Calculated properties

| Crystal | Space group | System | Theory | Remark | Result | measured |
|---|---|---|---|---|---|---|
| orthorhombic BaI2 | - | - | B3LYP | - | ΔHf -2.1 eV atom⁻¹ | formation enthalpy = -602 kJ/mol (298 K) |
| Na2MnGe2Se6 | I4/mcm | - | B3LYP | - | ΔHf -0.8 eV atom⁻¹ | - |
| TbN | Fm-3m | - | r2SCAN+rVV10 | - | C33 366 GPa; C44 125 GPa; C66 125 GPa | - |
| KAg2PS4 | I-42m, #121 | using the r²SCAN-relaxed structure | CAM-B3LYP | - | calculated Eg (direct) 5.70 eV | - |
| KZn4(BO3)3 | P2/c, #13 | using the r²SCAN-relaxed structure | LC-ωPBE | - | calculated Eg (direct) 10.41 eV | - |
| CeRhIn5 | P4/mmm | - | hybrid DFT (HSE06) | - | site-resolved spin magnetic moment of Ce 1.00 μB | ordered moment = 0.54 μB (for Ce, at 1.5 K, by neutron diffraction, on a single crystal) |
| gurimite (Ba3V2O8) | - | - | BEEF-vdW | without LO-TO splitting | ω_max(Γ) 832 cm-1 | - |
| chalcopyrite CuGaS2 | I-42d, #122 | - | DFT-PBEsol | - | lattice parameter a 5.283 Å; unit-cell edge length c 10.491 Å | a = 5.36, c = 10.49 Å (tetragonal) |